Benchmark for UB12 (Fm-3m)

### Debye temperature
| source | value | notes |
|---|---|---|
| r²SCAN | 1029 K | calculated |
| expt. | 740 K | diffraction, x-ray |

### Density
| source | value | notes |
|---|---|---|
| r2SCAN+rVV10 | 5.93 g/cm³ | calculated |
| r²SCAN | 5.91 g/cm³ | calculated |
| PBE | 5.91 g/cm³ | calculated |
| expt. | 5.82 g/cm³ | face-centered cubic, X-ray density |

### Band gap
| source | value | notes |
|---|---|---|
| PBEsol | 0.00 eV | calculated |
| PBEsol+SOC | 0.00 eV | calculated |
| HISS | 0.00 eV | calculated |
| r2SCAN+D3(BJ) | 0.00 eV | calculated |
| HSE06 | 0.00 eV | calculated |
| r2SCAN+rVV10 | 0.00 eV | calculated |
| MS-PBEl | 0.00 eV | calculated |
| r²SCAN | 0.00 eV | calculated |
| r2SCAN-L | 0.00 eV | calculated |
| PBE | 0.00 eV | calculated |
| rVV10 | 0.00 eV | calculated |
| expt. | 0 eV | a metal, no gap |

### Volume
| source | value | notes |
|---|---|---|
| PBE | 7.94 Å³/atom | calculated |
| SevenNet-0 (machine-learned potential) | 7.956 Å³/atom | calculated |
| PBEsol+SOC | 7.829 Å³/atom | calculated |
| r2SCAN+rVV10 | 7.895 Å³/atom | calculated |
| HSE06 | 7.788 Å³/atom | calculated |
| PET-OMat-S (machine-learned potential) | 7.939 Å³/atom | calculated |
| PBEsol | 7.818 Å³/atom | calculated |
| r2SCAN+D3(BJ) | 7.838 Å³/atom | calculated |
| r2SCAN-L | 7.946 Å³/atom | calculated |
| r²SCAN | 7.95 Å³/atom | calculated |
| expt. | 8.01 Å³/atom | diffraction |

### Bulk modulus
| source | value | notes |
|---|---|---|
| r²SCAN | 234 GPa | calculated |
| r2SCAN+rVV10 | 234 GPa | calculated |
| expt. | 249 GPa | - |

### Lattice constant a
| source | value | notes |
|---|---|---|
| r²SCAN | 7.44 Å | calculated |
| expt. | 7.47 Å | D2f |
| expt. | 7.473 Å | UB12 type, X-ray diffraction |
| expt. | 7.468 Å | ZrB12 type, X-ray diffraction |
| expt. | 7.475 Å | D2_f (UB12 type) |

### Formation energy
| source | value | notes |
|---|---|---|
| PET-OMat-S (machine-learned potential) | -0.262 eV/atom | calculated |
| HSE06 | -0.287 eV/atom | calculated |
| PBEsol | -0.268 eV/atom | calculated |
| r²SCAN | -0.279 eV/atom | calculated |
| r2SCAN-L | -0.282 eV/atom | calculated |
| r2SCAN+D3(BJ) | -0.283 eV/atom | calculated |
| SevenNet-0 (machine-learned potential) | -0.296 eV/atom | calculated |
| PBE | -0.273 eV/atom | calculated |
| r2SCAN+rVV10 | -0.28 eV/atom | calculated |
| PBEsol+SOC | -0.279 eV/atom | calculated |
| expt. | -433.2 kJ/mol, or -0.3454 eV/atom | formation enthalpy, 298 K |
| expt. | -103.5 kcal/mol, or -0.3452 eV/atom | formation enthalpy, 298 K |